Simulation summary

| compound | space group | system | theory | remark | result | measured |
|---|---|---|---|---|---|---|
| Sb3Te2 | R-3m | (10-11) surface, 10.9 Å film | HSE12 | - | density of electronic states g(E) within roughly 0.2 eV on either side of the Fermi level 0.175 states/eV per atom | - |
| Cs3MnH5 | I4/mcm, No. 140 | - | PBEsol+DMFT | - | highest long-lived on-site d-electron moment in the paramagnetic (PM) phase 4.703 μ_B; max. instantaneous d moment 4.736 μ_B | - |
| AlNbO4 | I41md, No. 109 | - | r2SCAN meta-GGA | - | E_form -3.04 eV per atom | - |
| Hf3VS8 | P2/m | neutral S vacancy (site 2 of 4), 24-atom cell | r2SCAN+D3(BJ) | - | density of electronic states g(E) within roughly 0.4 eV on either side of the Fermi level 0.357 states/eV per atom; spin polarization near the Fermi level 49.62 %; maximum atom-resolved spin moment 1.392 μ_B | - |
| Al | I4/mmm | Mg substituting for Al, 1 in 36 | GGA-PBEsol | - | density of electronic states g(E) within roughly 0.4 eV on either side of the Fermi level 0.393 states/eV per atom | - |
| WPd4 (001) surface | I4/m, No. 87 | 5.7 Å thin film | GGA-PBEsol | doubtful: this method may have relaxed the cell to another structure than the given one | work function Φ 4.92 eV | - |
| ZnWN2 | P63mc | Si substituting for N (6-fold site), 6.25% Si | MS1 | - | density of electronic states g(E) within roughly 0.4 eV on either side of the Fermi level 0.101 states/eV per atom | - |
| ZrNb2MoS8 | Imm2, No. 44 | - | HSE06+D3(BJ) | - | maximum atom-resolved spin moment 0.642 μ_B | - |
| rock-salt GaN | Fm-3m | (110) surface, 7.5 Å film | HSE12 | - | theoretical smallest direct gap 0.792 eV | bulk GaN (wurtzite, P63mc): band gap 3.5 eV |
| Sr6Te5Se | C2/m, No. 12 | - | HSE12s | - | theoretical E_gap 2.48 eV | - |
| Y2Ge3N4O3 (100) surface | P-421m, No. 113 | 3.9 Å thin film | r2SCAN+D3(BJ) | - | EA 2.79 eV | - |
| Ge3SiC (010) surface | Cm, No. 8 | 3.7 Å thin film | HSE06 hybrid DFT | - | theoretical smallest direct gap 1.348 eV | - |
| TiCo2Ni | P4/mmm, No. 123 | neutral V_Ti, supercell of 32 atoms | r2SCAN meta-GGA | doubtful | mean outward relaxation of the nearest neighbours around the defect -0.069 Å; largest atomic shift in the host crystal 0.102 Å | - |
| BaNb2O6 | C2/m | - | HSE06 hybrid DFT | - | theoretical smallest direct gap 5.215 eV | BaNb2O6 (C2221): band gap 3.84 eV (powder, diffuse reflectance) |
| Sc2ZrPd3 | P4/mmm, No. 123 | - | r2SCAN meta-GGA | - | lattice parameter a 3.253 Å; lattice parameter c 10.21 Å | - |
| Nb5Mn | P4/mmm, No. 123 | - | HSE06 hybrid DFT | - | density of electronic states g(E) within roughly 0.4 eV on either side of the Fermi level 0.798 states/eV per atom | - |
| K3BiO4 | P-1 | neutral K vacancy (site 1 of 3), 32-atom cell, from the pure elements | r2SCAN meta-GGA | - | defect formation enthalpy ΔH_f 4.15 eV | - |
| Ac2MnNiO6 | C2/m, No. 12 | Zn_Mn, substituted fraction x = 1/4 | r2SCAN meta-GGA | - | lattice parameter a 9.599 Å; cell parameter along the b axis 5.541 Å; lattice parameter c 5.555 Å; average distance from the dopant site to its 6 nearest neighbors 2.028 Å; change in cell volume per atom -0.032 % | - |
| TmSb | Fm-3m | - | HSE06 hybrid DFT | - | density of electronic states g(E) within roughly 0.2 eV on either side of the Fermi level 1.329 states/eV per atom; spin polarization near the Fermi level -62.07 %; maximum atom-resolved spin moment 1.355 μ_B | - |
| Ti4W (001) surface | P21/m, No. 11 | 20.7 Å thin film | r2SCAN+SOC | - | work function Φ 3.37 eV | - |
| La5Ru3Ga2 | I213, No. 199 | Pb_Ga, substituted fraction x = 1/8 | N12 | doubtful: it includes the strain energy of another functional's geometry | substitution energy E_sub 0.75 eV | - |
| Mg3Hf3Zr | P63/m, No. 176 | neutral Hf_i, supercell of 28 atoms | HSE06 hybrid DFT | - | density of electronic states g(E) within roughly 0.4 eV on either side of the Fermi level 0.547 states/eV per atom | - |
| RhIn4 (001) surface | P4/mmm, No. 123 | 6.0 Å thin film | DFT-LDA | - | density of electronic states g(E) within roughly 0.2 eV on either side of the Fermi level 1.006 states/eV per atom | - |
| MgPb4Se5 (100) surface | C2/m, No. 12 | 18.3 Å thin film | vdW-DF-C09 | - | EA 3.50 eV | - |